## InAl3O6 (R3)
LDA results
mean electron effective mass: 0.36 electron masses

## MgSiN2 (R3m)
PET-OMat-S+D3(BJ) (machine-learned potential) results
bulk modulus: 158 GPa
lab value: MgSiN2 (Pna21): bulk modulus 184 GPa (powder)

## NiTiSi2 (100) (Pmn21), film thickness 9.5 Å
PBEsol results
mean distance to the nearest neighbour: 2.382 Å
distance between the film's outermost nuclei: 7.850 Å
shortest distance between two atoms: 2.289 Å

## fluorite-type CoSi2 (Fm-3m), Zn(Co) defect, 1 out of 8
PBE results
density of states within about 0.4 eV of the Fermi level: 0.246 states/eV per atom

## PNbS4 (I-4), Mo(Nb) defect, 1 out of 8
PBEsol results
substitution energy: 1.20 eV

## alpha-AlNaO2, Ge(Al) defect, 1 out of 16
PBEsol results
calculated widest gap near the Fermi level: 3.784 eV
calculated gap between filled and empty levels: 0.000 eV

## SnHfS4 (C2/m), 2D form, 1-layer-thick film
LDA results
ionization potential: 6.69 eV

## Sb2Se2Te, Br(Te) defect in a sheet, 1 out of 7
PBE results
substitution energy: -0.41 eV

## AlRu2Ti (P4/mmm), neutral V(Ru) defect, 32 atoms per supercell, pure elements as reference
LDA results
remark: doubtful: it includes the strain energy of another functional's geometry
formation energy: 2.52 eV

## GeSb2Se2Te2 (R3m)
LAK results
calculated band gap: 0.38 eV

## TiSi2O6 (C2), Nb substituting for Ti, 1 in 4
PBEsol0 results
calculated widest gap near the Fermi level: 4.431 eV
calculated gap between filled and empty levels: 2.349 eV
net spin moment of the cell: 1 μB
largest spin moment on one atom: 0.730 μB

## ordered Sc0.25Al0.75N (P3m1)
PET-MAD-S 1.6 (machine-learned potential) results
volume: 11.4 Å³ per atom

## VO (I4/mmm)
PBE results
largest spin moment on one atom: 2.087 μB

## ordered W0.5Mo0.5N (Pmm2), Nb(Mo) defect, 1 out of 8
PBEsol results
density of states within about 0.4 eV of the Fermi level: 0.510 states/eV per atom

## Ti3WSi3Ge (Pm), neutral Ge(W) defect, 32-atom simulation cell
PBE results
density of states within about 0.4 eV of the Fermi level: 0.575 states/eV per atom

## NbVO4 (110) (I41md), film thickness 4.7 Å
r2SCAN+rVV10 results
remark: doubtful: it includes the strain energy of another functional's geometry
surface energy: 1.30 J/m²